NaF (space group P63/mmc); r2SCANh; net magnetization 0.0 μB per atom
β-GaSe; vdW-DF-cx; net magnetization 0.0 μB per atom
PbBa2TlO6 (space group C2/m); DFT (r2SCAN); net magnetization 0.0 μB per atom
BiSnTe (space group Imm2); DFT (r2SCAN); net magnetization 0.0 μB per atom
AlZn2AsSe2 (space group Cmc2_1); r2SCAN+rVV10; net magnetization 0.0 μB per atom
HfS2 (space group P63/mmc); HSE06+D3; net magnetization 0.0 μB per atom
SrB2O4 (space group Pbcn); r2SCAN+rVV10; net magnetization 0.0 μB per atom
YKF4 (space group P4/mmm); DFT (r2SCAN); net magnetization 0.0 μB per atom
Ta5Se8 (space group Pmma); r2SCAN+rVV10 (remark: the magnetic order is undecided); net magnetization 0.0 μB per atom
MoHfB4 (space group P6/mmm); DFT (r2SCAN); net magnetization 0.0 μB per atom
SnGa3KP4 (space group P3m1); r2SCAN+rVV10; net magnetization 0.0 μB per atom
Nd2LiO3 (space group Immm); DFT (r2SCAN) (remark: 4f moments left out); net magnetization 0.0 μB per atom
Hg2SiSe4 (space group I-42m); DFT (r2SCAN); net magnetization 0.0 μB per atom
Ga4ZnIr3 (space group P-4n2); DFT (r2SCAN); net magnetization 0.0 μB per atom
SnGe2O6 (space group P4_2/mnm); DFT (r2SCAN); net magnetization 0.0 μB per atom
inverse Heusler NiFe2Si; DFT (r2SCAN); net magnetization 1.4 μB per atom [observed: saturation moment per atom 1.025 μB (inverse Heusler, Hg2CuTi type, SQUID magnetometry)]
Cr2BeSi3 (space group P3112); DFT (r2SCAN); net magnetization 0.3 μB per atom
Zn5Cu9 (space group R-3m); DFT (r2SCAN); net magnetization 0.0 μB per atom
Ga3Ag (space group R-3m); DFT (r2SCAN); net magnetization 0.0 μB per atom
Na3Ge (space group P4_2/mnm); DFT (r2SCAN); net magnetization 0.0 μB per atom
InRhZr (space group P-62m); DFT (r2SCAN); net magnetization 0.0 μB per atom
BaTh5P4 (space group P-3m1); DFT-PBEsol; net magnetization 0.0 μB per atom
Hf2Ta2O9 (space group C2/c); DFT (r2SCAN); net magnetization 0.0 μB per atom
Rb4O (space group I4/mmm); r2SCAN+rVV10; net magnetization 0.0 μB per atom
Nb4Zr4Sr7O24 (space group R3); DFT-PBEsol; net magnetization 0.0 μB per atom
GaNaGeSi2As2 (space group R3m); r2SCAN+rVV10; net magnetization 0.0 μB per atom
InSnSb9 (space group R3m); r2SCAN+rVV10; net magnetization 0.0 μB per atom
Ga8Cu2Sr (space group I4/mmm); DFT (r2SCAN); net magnetization 0.0 μB per atom
Zr2Al5Si (space group P-4m2); DFT (r2SCAN); net magnetization 0.0 μB per atom
Bi3Te4 (space group R-3m); vdW-DF-cx; net magnetization 0.0 μB per atom
AlCdCuS3 (space group Cm); hybrid DFT (HSE06); net magnetization 0.0 μB per atom
Al9Mn6Si (space group P4/mmm); DFT (r2SCAN); net magnetization 0.7 μB per atom